{"formula": "MgRuN₂", "sg": "R3m, no. 160", "case": "neutral nitrogen vacancy (V_N) (next to 1 Mg and 3 Ru), 28-atom supercell, referenced to the pure elements", "xc": "DFT (PBE)", "ΔEf [eV]": 0.25}
{"formula": "Ge3SiO8", "sg": "C2/m", "case": "Al substituting for Ge (site 1 of 2), 1 in 9", "xc": "SevenNet-0 (machine-learned potential)", "ΔE_sub [eV]": -2.35}
{"formula": "ordered Ge₀.₃₁₂₅Si₀.₆₈₇₅", "sg": "Pm, no. 6", "xc": "GFN1-xTB (tight binding)", "theoretical widest band gap in the vicinity of the Fermi level [eV]": 0.391, "theoretical HOMO-LUMO gap [eV]": 0.391}
{"formula": "Pb4Hf3ZrO12", "sg": "I4mm", "xc": "SevenNet-0 (machine-learned potential)", "ΔHf [eV/atom]": -2.57}
{"formula": "Pd₃Pt₂NiSiGe₂", "sg": "Pm, no. 6", "xc": "DFT-LDA", "DOS within ~0.4 eV of EF [states/eV per atom]": 0.261}
{"formula": "Li₂Si", "sg": "R3̄m, no. 166", "case": "neutral lithium vacancy (V_Li) (13-fold site), 24 atoms/cell", "xc": "r2SCAN meta-GGA", "DOS within ~0.4 eV of EF [states/eV per atom]": 0.174}
{"formula": "Ge₅C(112̄0) surface", "sg": "P3m1, no. 156", "case": "5.7-Å-thick slab", "xc": "r2SCAN meta-GGA", "specific surface energy [J/m²]": 0.65}
{"formula": "CaC2-type LaC₂", "case": "neutral interstitial oxygen atom (Oᵢ), C-rich limit, 24-atom supercell", "xc": "WC", "remark": "doubtful: it includes the strain energy of another functional's geometry", "ΔEf [eV]": -2.83}
{"formula": "AuSn4", "sg": "Ccce", "xc": "DFT-LDA", "volume per atom [Å³/atom]": 24.1, "experiment": "AuSn4 (Aea2): volume = 24.84 Å³/atom (diffraction)"}
{"formula": "β-brass (CuZn)", "case": "(110) facet, 6.2-Å-thick slab", "xc": "DFT (PBEsol)", "remark": "doubtful", "DOS within ~0.2 eV of EF [states/eV per atom]": 0.380}
{"formula": "B2 NiMn(110) surface", "case": "6.2-Å-thick slab", "xc": "MEAM (force field)", "specific surface energy [J/m²]": 1.52}
{"formula": "Pb5S3Se2", "sg": "R-3m", "case": "(11-20) surface, 8.5 Å film", "xc": "DFT (PBEsol)", "electron affinity (EA) [eV]": 3.50}